When a (001)-oriented monoclinic Ho5SiSe5 surface (C2/m, #12) is calculated with r²SCAN, the γ_surf is 0.8 J m⁻². When monoclinic Zn2HgMg2Se5 (C2, #5) (temperature: 300) is calculated with Boltzmann equation in r²SCAN+rVV10, the average lattice thermal conductivity at 300 K from the Boltzmann transport equation with r2SCAN is 2.27 W m⁻¹ K⁻¹, the lattice thermal conductivity along the least conductive direction at 300 K (BTE, r2SCAN) is 2.20 W m⁻¹ K⁻¹, the max-to-min anisotropy ratio of the phonon thermal conductivity at 300 K from r²SCAN BTE calculations is 1.08, the mean relative spectral width of the phonon modes at 300 K from Boltzmann transport theory at the r²SCAN level is 1.87 % and the off-diagonal fraction κ_OD/κ_L at 300 K (BTE, r2SCAN) is 4.87 %. We ran r²SCAN on half-Heusler LuNiSb (F-43m) and found that its D_calc is 9.75 g/cm³, its energy relative to the most stable decomposition products is -138 meV per atom and its E_coh is 4.77 eV per atom. We ran Boltzmann equation in r²SCAN, with In's mass set to 31 on CuAu-ordered copper indium sulfide (temperature: 300, mass of: In, mass: 31.0) and found that its wave-like tunneling fraction of the lattice thermal conductivity at 300 K from the Boltzmann transport equation in r2SCAN with the mass of one element altered is 1.43 %, its r2SCAN BTE 4ph share of heat-carrying phonon scattering at T = 300 K with mass substitution on one element is 18.9 %, its κ-weighted median phonon MFP at 300 K with mass substitution on one element (Boltzmann transport, r2SCAN meta-GGA) is 135.9 nm, its lattice thermal conductivity along the a axis at 300 K from the Boltzmann transport equation in r2SCAN with the atomic mass of one element changed is 7.36 W m⁻¹ K⁻¹, its b-direction κ_ph at 300 K from the Peierls–Boltzmann equation at the r²SCAN level, with one element assigned a different atomic mass is 7.36 W m⁻¹ K⁻¹ and its c-axis lattice thermal conductivity at 300 K from the Boltzmann transport equation in r2SCAN with the atomic mass of one element altered is 6.19 W m⁻¹ K⁻¹. When orthorhombic perovskite lanthanum chromite is calculated with r²SCAN+U, the maximum local moment m_max is 2.37 μ_B, the J_s is 0.00 T and the magnetic energy difference ΔE = E_other − E_FM (lowest-energy other order) is -63 meV per magnetic atom. As measured, it has an ordered moment of 2.49 μB (powder, for Cr, neutron diffraction). We ran r²SCAN on tetragonal Ti2Ge (I4/mcm, #140) and found that its net magnetization is 0.0 Bohr magnetons per atom. We ran r²SCAN on a (201)-oriented tetragonal Ca4OF6 surface (P42/nmc, #137) and found that its γ_surf is 0.6 J m⁻². We ran HSE06 on CuPt-type GaInP2 and found that its κ_lat (a axis, 300 K, HSE06 BTE) is 50.86 W m⁻¹ K⁻¹, its lattice thermal conductivity along the b axis at 300 K from the Boltzmann transport equation with HSE06 is 50.86 W m⁻¹ K⁻¹, its HSE06 lattice thermal conductivity κ_lat in the c direction at 300 K from the phonon Boltzmann equation is 47.66 W m⁻¹ K⁻¹, its phonon MFP at 50% of cumulative κ_L at 300 K from the HSE06 Boltzmann transport equation is 407.5 nm, its average isotopically pure lattice thermal conductivity at 300 K (BTE, HSE06) is 51.22 W m⁻¹ K⁻¹ and its relative contribution of four-phonon processes to the scattering of heat-carrying modes at 300 K, from the Boltzmann transport equation with HSE06 is 19.9 %. When a (130)-oriented orthorhombic GaHf3O surface (Cmcm, #63) is calculated with PBEsol, the work function Φ is 4.0 eV. When monoclinic Pt5La7 (C2/m, #12) is calculated with r²SCAN, the net magnetization is 0.0 Bohr magnetons per atom. We ran r²SCAN on cubic Ta3Zr3N (Fd-3m, #227) and found that its root mean square Fermi velocity is 1.84 10⁵ m/s, its plasma frequency for light polarized along a is 2.14 eV, its intraband plasma frequency for b-axis polarisation is 2.14 eV and its c-axis plasma frequency is 2.14 eV. We ran a photodiode's simulation (drift-diffusion, with HSE06's gap and AMSET on r²SCAN's bands) on monoclinic GeSi2O6 (C2/c, #15) (remark: for evenly absorbed light, since the calculation absorbs none) and found that its photodiode 3 dB bandwidth is 0.64 GHz and its J_sat is 80.2 A/cm². We ran r²SCAN+rVV10 on Zn3Mn9O16 (P-4m2) and found that its largest d_33 over all crystal orientations is 0.453 pC/N, its piezoelectric coefficient e_33 along the direction of its maximum is 0.06 C/m², its largest transverse piezoelectric stress coefficient e31,f of a film clamped in plane is 0.07 C/m², its hydrostatic piezoelectric coefficient d_h is 0.0 pC/N and its largest shear piezoelectric strain constant is 1.0 pC/N. When cubic Pb7Na (Fm-3m, #225) is calculated with r²SCAN, the formation enthalpy is -0.1 eV per atom. When LaZrO2N (Pnma) is calculated with AMSET without the carriers' screening of phonons (r²SCAN's bands fitted to HSE06's, with spin-orbit coupling), the Fröhlich scattering fraction for electrons in the impurity-free crystal at 900 K is 99 %, the AMSET n-type PF_best/PF_worst at 900 K and the optimal doping for the best axis is 2.7, the peak n-type thermoelectric power factor S²σ at 900 K along the most favorable axis, from AMSET is 10.3 μW/(cm K²), the AMSET n-type conductivity at 900 K for n = 10¹⁹ cm⁻³ is 10 S/cm and the AMSET carrier mobility at an n-type doping level of 10¹⁹ cm⁻³ and T = 900 K is 6 cm²/Vs. When NiCu3 (Cmmm) is calculated with r²SCAN, the D_calc is 9.24 g/cm³, the energy relative to the most stable decomposition products is 61 meV per atom, the E_coh is 4.02 eV per atom and the density of states at the Fermi energy is 0.45 per eV per atom.